First-principles data

When the TlHF2 (1 0 0) surface [No. 140] (14.6 Å film) is calculated with HSE06, the E_vac − E_VBM is 7.76 eV.
When a neutral Ga vacancy in ordered Ga0.25Al0.75P0.25As0.75 [No. 156] (32-atom cell) is calculated with HSE06 (remark: doubtful: a hybrid seldom loses a moment, so this one has probably kept a false state from its start), the calculated widest band gap in the vicinity of the Fermi level is 1.397 eV, the calculated occupied-unoccupied gap is 0.000 eV, the total spin moment per cell is 0.000 Bohr magnetons and the max. atomic spin moment ms is 0.000 Bohr magnetons.
When TaNb3Cr3 intermetallic [No. 183] is calculated with PBEsol, the mean atomic volume is 15.1 Å3/atom.
When the (1 0 0) surface plane of MgAc2O4 (magnesium actinium oxide) [No. 139] (7.9 Å film) is calculated with HISS, the electron affinity (EA) is 1.20 eV.
We ran PBEsol on a F dopant on an O site (site 3 of 3) in gadolinium pyrogermanate [No. 12] (1 in 21) (remark: doubtful) and found that its total spin moment per cell is 41.42 Bohr magnetons and its max. atomic spin moment ms is 6.816 Bohr magnetons.
We ran r2SCAN on BaSrNiF6 [P3m1] and found that its net spin moment is 0.22 Bohr magnetons per atom.
When Bi2PoSe2 [No. 160] is calculated with r2SCAN+D3(BJ), the me* is 0.15 m_e.
When the (0 0 1) surface plane of CoPd2 intermetallic [No. 12] (5.9 Å film) is calculated with PBEsol, the net spin moment is 0.92 Bohr magnetons per atom.
When ordered Hf0.5Ti0.5Se2 [No. 10] is calculated with N12, the DOS near EF (about ±0.4 eV) is 0.303 states/eV per atom.
When the (11-20) surface of Pd2NiGe4 [R-3m] (3.9 Å film) is calculated with r2SCAN, the average nearest-neighbor distance ⟨dNN⟩ is 2.388 Å, the film thickness measured between the outermost atomic centers is 2.126 Å and the shortest interatomic contact is 2.278 Å.
When the (11-20) surface plane of Hf2TiNbN4 (hafnium titanium niobium nitride) [No. 160] (7.8 Å film) is calculated with HSE06, the vacuum work function is 3.31 eV.
We ran PBEsol on CoNi3 [Imm2] and found that its Voigt-Reuss-Hill Poisson ratio ν_VRH is 0.315, its longitudinal sound speed in the polycrystalline material is 6.238 km s⁻¹, its aggregate shear-wave velocity VS is 3.243 km s⁻¹ and its Debye characteristic temperature from elastic data is 494.8 K.
We ran RS-DDH on a neutral Ta-on-La antisite defect in LaTa3O9 (lanthanum tantalum oxide) [No. 62] (52-atom cell) (remark: doubtful: the moment doesn't fit the electron count, so bands are partly filled on this k-mesh) and found that its calculated widest band gap in the vicinity of the Fermi level is 2.551 eV, its calculated occupied-unoccupied gap is 0.000 eV, its total spin moment per cell is 1 Bohr magnetons and its max. atomic spin moment ms is 0.498 Bohr magnetons. When undoped LaTa3O9 (perovskite) is measured, the band gap is 3.87 eV.
When the In2Rb2As2O (0 1 0) surface [No. 12] (6.4 Å film) is calculated with PBEsol, the surface energy per unit area is 0.53 J m-2.
When the (001) surface of La2PdIn2 [C2/m] (11.3 Å film) is calculated with r2SCAN, the DOS near EF (about ±0.2 eV) is 0.901 states/eV per atom.
When LaCu3P2 (lanthanum copper phosphide) [No. 12] is calculated with r2SCAN (remark: without LO-TO splitting), the highest Γ-point phonon frequency is 343 cm-1.
When ordered Mg0.2Cd0.2Hg0.6O [No. 8] is calculated with r2SCAN, the ΔEf is -0.96 eV per atom.
We ran r2SCAN on neutral N in an interstitial position in Ca4MgSn3 intermetallic [No. 15] (32-atom cell, from the pure elements) (remark: doubtful: it includes the strain energy of another functional's geometry) and found that its formation energy E_f is -0.08 eV.
We ran r2SCAN+D4 on a neutral I vacancy (3-fold site) in tetragonal rubidium hexaiodotellurate (36-atom cell, from the pure elements) and found that its formation energy E_f is 1.36 eV.
When Rb3Mn2Br7 (rubidium manganese bromide) [No. 139] is calculated with HISS (remark: not the ground state), the calculated E_gap is 3.76 eV.
When the (110) surface of chalcopyrite CuBSe2 [I-42d] (5.6 Å film) is calculated with WC, the E_vac − E_VBM is 5.41 eV.
When TiCoSn intermetallic [No. 194] is calculated with r2SCAN, the lattice parameter along the a axis is 4.405 Å and the c is 5.489 Å.
We ran HSE06 on the Y3PTe2 (10-10) surface [No. 164] (14.3 Å film) and found that its vacuum work function is 3.45 eV.
We ran HSE06 on a Rh dopant on an Os site (site 2 of 2) in osmium disilicide [No. 64] (1 in 8) and found that its calculated widest band gap in the vicinity of the Fermi level is 1.179 eV and its calculated occupied-unoccupied gap is 0.000 eV. When undoped OsSi2 (Cmce) is measured, the band gap is 1.4 eV (thermal activation of high-temperature resistivity).
When Ba2ZrMnO6 (barium zirconium manganese oxide) [No. 225] is calculated with LDA+U (remark: not the ground state; doubtful), the harmonic mean of the directional hole effective masses is 1.180 m_e.
We ran HSE06 on the (1 0 0) surface plane of K2PtH4 (potassium platinum hydride) [No. 136] (8.3 Å film) and found that its calculated E_gap is 4.04 eV.
We ran PBEsol on a neutral Se vacancy in Cs2Mn3Se4 (cesium manganese selenide) [No. 72] (36-atom cell, from the pure elements) (remark: not the ground state; doubtful: it relaxed to a cell whose proportions differ from the given one's by over 8%) and found that its formation energy E_f is 3.29 eV.
We ran optB86b-vdW on MnAlB [P2/m] and found that its DOS near EF (about ±0.4 eV) is 0.509 states/eV per atom.
We ran r2SCAN on the (110) surface of FePdAl2 [P4/mmm] (4.1 Å film) and found that its DOS near EF (about ±0.2 eV) is 0.438 states/eV per atom, its degree of spin polarisation around EF is 13.69 % and its max. atomic spin moment ms is 2.559 Bohr magnetons.
We ran MS1 on CuFe2S3 [Pnma] (remark: doubtful: the run may have ended in a false, metastable or unconverged electronic or spin state) and found that its DOS near EF (about ±0.4 eV) is 0.638 states/eV per atom.
We ran PBEsol on a neutral In vacancy (10-fold site) in CaPd2In7 intermetallic [No. 139] (30-atom cell) and found that its DOS near EF (about ±0.4 eV) is 0.430 states/eV per atom.
When the Ir2BaBAs (1 0 0) surface [No. 107] (11.9 Å film) is calculated with MS-PBEl (remark: doubtful: it includes the strain energy of another functional's geometry), the surface energy per unit area is 1.21 J m-2.